Simulation summary

* NaBa$_2$Sr$_2$Ta$_3$O$_{12}$ (Fmmm, no. 69): PBEsol (remark: doubtful: the cell and its end members may not have kept one structure) enthalpy of mixing ΔH$_{mix}$ from the Im$\bar{3}$m end members NaBa$_4$Ta$_3$O$_{12}$ and NaSr$_4$Ta$_3$O$_{12}$ 1.600 meV per atom
* Zr-V-Ir-Ga compound Zr$_2$V$_3$IrGa$_2$ (Imm2, no. 44): r2SCAN+rVV10 (remark: doubtful: it includes the strain energy of another functional's geometry) E$_f$ -0.22 eV atom⁻¹
* TlF (thallium monofluoride) (Pmmn, no. 59), (010) surface, 8.9 Å slab: WC electron affinity χ 2.28 eV
* lithium magnesium cobalt fluoride Li$_2$MgCoF$_6$ (R3, no. 146): HSE06 magnetic moment per atom 0.30 Bohr magnetons per atom
* Mo4C3Si (Pmm2): HISS D(E) averaged from about 0.4 eV below to about 0.4 eV above E$_F$ 0.250 states/eV per atom
* HfCoSi (Pnma): SevenNet-0 (machine-learned potential) V/N 14.5 Å3/atom
* zirconium chromium aluminum carbide Zr$_3$CrAl$_2$C$_2$ (P3m1, no. 156), neutral Zr vacancy (site 2 of 3), supercell size: 32 atoms, reference: pure elements: r2SCAN ΔE$_f$ 4.88 eV
* bismuth indium selenide BiInSe$_3$ (Pnma, no. 62), (100) surface, 14.7 Å slab: HSE06 calculated direct band gap 1.714 eV
* Ti-Nb-Mo compound Ti$_2$NbMo$_5$ (I4/mmm, no. 139): PET-OMAD-S (machine-learned potential) modulus of rigidity (Hill average) 46.58 GPa, E$_{VRH}$ 129.5 GPa, ω$_{max}$(Γ) of the simulation cell 288.2 1/cm, enthalpy of mixing ΔH$_{mix}$ from the Im$\bar{3}$m end members Ti$_3$Mo$_5$ and Nb$_3$Mo$_5$ -4.071 meV per atom, Hill-averaged Poisson ratio 0.390, longitudinal wave speed c$_L$ in a polycrystal 5.378 km s⁻¹
* calcium ruthenium oxide Ca$_2$Ru$_2$O$_7$ (I4$_1$/amd, no. 141), P dopant on an O site (next to 2 Ru), substitution level 1/28: LDA (remark: doubtful: it includes the strain energy of another functional's geometry) energy of substitution 4.92 eV
* Mg-Ti-Au-Ag compound MgTiAuAg (F$\bar{4}$3m, no. 216), (110) surface, 6.8 Å slab: GAM work function 3.93 eV
* In5Ga3P6Sb2 (Fmm2): r2SCAN lattice parameter a 8.307 Å, b-axis lattice constant 16.69 Å, lattice parameter c 11.80 Å
* indium gallium tungsten oxide InGaWO$_6$ (P$\bar{4}$2$_1$m, no. 113), (100) surface, 9.4 Å slab: HSE06 ionization potential 8.55 eV
* barium iron fluoride BaFe$_2$F$_8$ (C2, no. 5), Cl dopant on a F site (site 2 of 4), substitution level 1/24: PBEsol+DMFT maximum PM-phase persistent d-shell moment 4.810 μ_B, largest instantaneous d-electron local moment 4.828 μ_B
* barium aluminum telluride BaAl$_2$Te$_4$ (P4/nbm, no. 125): MACE-MPA-0 (machine-learned potential) V/N 37.2 Å3/atom [experimental value: volume 34.77 Å³/atom (diffraction)]
* YNiGe2 (Cmcm), (100) surface, 4.0 Å film: r2SCAN+rVV10 D(E) averaged from about 0.2 eV below to about 0.2 eV above E$_F$ 0.683 states/eV per atom
* Cs-Hg compound CsHg (P$\bar{1}$, no. 2), Au dopant on a Hg site (7-fold site), substitution level 1/16: HSE06 energy of substitution -0.01 eV
* Ca-Rh-Sn compound Ca$_3$RhSn$_3$ (C2/m, no. 12): r2SCAN D(E) averaged from about 0.4 eV below to about 0.4 eV above E$_F$ 0.416 states/eV per atom
* tantalum niobium vanadium carbide Ta$_4$Nb$_3$VC$_8$ (P2/m, no. 10): SCAN+rVV10 D(E) averaged from about 0.4 eV below to about 0.4 eV above E$_F$ 0.359 states/eV per atom
* Ag-In compound Ag$_5$In$_4$ (P$\bar{1}$, no. 2), neutral Ag vacancy (next to 6 Ag and 6 In), 36-atom supercell: r2SCAN D(E) averaged from about 0.4 eV below to about 0.4 eV above E$_F$ 0.328 states/eV per atom
* Ta2Fe6B (Fm-3m): PBEsol D(E) averaged from about 0.4 eV below to about 0.4 eV above E$_F$ 1.190 states/eV per atom, DOS spin polarization near E$_F$ -9.20 %, maximum site-projected spin moment 0.182 μ_B
* scandium cobalt antimonide Sc$_4$CoSb (C2/c, no. 15), neutral Sc vacancy (12-fold site), supercell size: 24 atoms, reference: pure elements: LDA (remark: doubtful: it includes the strain energy of another functional's geometry) ΔE$_f$ 2.21 eV
* Ag-Cu compound Ag$_3$Cu$_4$ (I4mm, no. 107), Zn dopant on a Cu site (site 2 of 4), Zn doping level: 25%: PBEsol D(E) averaged from about 0.4 eV below to about 0.4 eV above E$_F$ 0.292 states/eV per atom
* platinum tin vanadium selenide PtSnV$_2$Se$_8$ (C2/m, no. 12), nanosheet, layer count 2: HSE06+D3(BJ) (remark: doubtful: the cells may differ in a second way, such as a distortion that only some of them made, so their differences needn't come from the stated change) magnetic moment per atom 0.17 Bohr magnetons per atom